crystal, symmetry, functional, result, experimental value
BeS₄Zn₃, R3m, r2SCANh, high-frequency relative permittivity 5.10; frequency of the lowest-lying optic mode at the zone centre 61 1/cm; highest Γ-point phonon frequency including LO–TO splitting 628 1/cm, -
orthorhombic La₂O₅Ti, -, HSE06, high-frequency relative permittivity 3.94; frequency of the lowest-lying optic mode at the zone centre 56 1/cm; highest Γ-point phonon frequency including LO–TO splitting 873 1/cm, -
Sr6CaHf(BO3)6, R-3, r2SCANh, high-frequency relative permittivity 2.95; frequency of the lowest-lying optic mode at the zone centre 82 1/cm; highest Γ-point phonon frequency including LO–TO splitting 1396 1/cm, -
S₃SbSc, Pnma, r²SCAN, high-frequency relative permittivity 8.09, -
wolframite-type scandium niobate, -, r2SCANh, high-frequency relative permittivity 4.70; frequency of the lowest-lying optic mode at the zone centre 143 1/cm; highest Γ-point phonon frequency including LO–TO splitting 867 1/cm, -
X2 phase yttrium orthosilicate, -, HSE06, high-frequency relative permittivity 3.15; frequency of the lowest-lying optic mode at the zone centre 71 1/cm; highest Γ-point phonon frequency including LO–TO splitting 1051 1/cm, "electronic permittivity 3.12 (middle principal value, infrared generalized ellipsometry)"
alpha-beryllium sulfate, -, r2SCANh, high-frequency relative permittivity 2.30; frequency of the lowest-lying optic mode at the zone centre 184 1/cm; highest Γ-point phonon frequency including LO–TO splitting 1293 1/cm, -
CdGeTe₄Tl₂, I-42m, HSE06, high-frequency relative permittivity 10.30; frequency of the lowest-lying optic mode at the zone centre 20 1/cm; highest Γ-point phonon frequency including LO–TO splitting 234 1/cm, -
O₆Sc₃V, R-3, "HSE06, on the structure from r2SCAN+U", high-frequency relative permittivity 4.14, -
Na₃BiO(OH)₄·2H₂O, P-1, r²SCAN, high-frequency relative permittivity 2.76, -
CaV₂O₆ (calcium metavanadate), C2/m, r²SCAN, high-frequency relative permittivity 3.74; frequency of the lowest-lying optical mode 113 1/cm; highest Γ-point phonon frequency including LO–TO splitting 1051 1/cm; largest principal refractive index 2.07; maximum principal value of the vanadium Born effective charge tensor 5.83 e, -
CuSe₂Tm, P3m1, r2SCANh, high-frequency relative permittivity 7.64; frequency of the lowest-lying optic mode at the zone centre 74 1/cm; highest Γ-point phonon frequency including LO–TO splitting 231 1/cm, -